stannite SnZnCu2S4, +1.5% uniaxial deformation along [110] by HSE03 -> calculated band gap 1.05 eV
Mo2RuSi2 [C2/m] by r²SCAN -> mean distance from the Ru site to its 4 nearest neighbours 2.332 Å
ZnS [P3m1], P = 4 GPa by GGA-PBEsol (remark: without LO-TO splitting) -> highest zone-center phonon 359 cm⁻¹; vs expt.: ZnS (F-43m) at ambient pressure: highest zone-centre phonon 278 cm⁻¹ (at 16 K, by Raman scattering)
Al5In2P3Sb4 [R3m] by PET-OMat-S (machine-learned potential) -> formation energy -0.21 eV per atom
HgPt2Sc [P4/mmm] by LDA -> calculated band gap 0.00 eV
Pb3SiC [Ima2] by PET-OMAD-S (machine-learned potential) -> formation energy 0.51 eV per atom
CuAuPd6 [P4/mmm] by r²SCAN -> shear modulus (Hill average) 49.74 GPa, Young's modulus (Hill average) 136.5 GPa, elastic constant C11 216.4 GPa, elastic constant C12 160.2 GPa, elastic constant C13 159.4 GPa, elastic constant C33 215.3 GPa
Pd2PtFe [P3m1] by v2-sregTM -> magnetic moment 0.95 μB per atom
CuBSSe [Cc] by GGA-PBEsol -> lowest optical phonon at the zone centre (negative if imaginary) 86.78 cm⁻¹, onset of strong absorption (10 per μm) 2.618 eV, reflectance at 589 nm 32.13 %, refractive index at 589 nm 3.617, extinction coefficient at 589 nm 0.042, refractive index at 193 nm 2.634
Bi2MnSr3O9 [P-3m1] by SevenNet-0 (machine-learned potential) -> volume 14.6 Å³ per atom
RuIr6Ni [P4/mmm] by PBEsol+SOC -> density of states within about 0.2 eV of the Fermi level 1.040 states/eV per atom
ordered Sn0.5Si2.5N4 [I-4], constrained to the GeSi5N8 lattice by GGA-PBEsol -> static dielectric constant 11.3
MoO3-II [P21/m], -0.5% biaxial strain in the (001) plane by rev-vdW-DF2 -> median energy of the optical transitions 5.173 eV, energy relative to the unstrained cell 0.525 meV/atom, mean in-plane stress, positive in tension -1.189 GPa
InB3NP3 [Pm], P = 12 GPa by HSEsol -> density of states within about 0.2 eV of the Fermi level 0.155 states/eV per atom
Sn2CuO3 [P4mm] by r2SCAN+D3(BJ) -> formation energy -1.10 eV per atom
RhPt3 [Pm-3m] by r2SCAN-L -> density of states within about 0.2 eV of the Fermi level 1.866 states/eV per atom, mean Fermi velocity 3.276 10⁵ m/s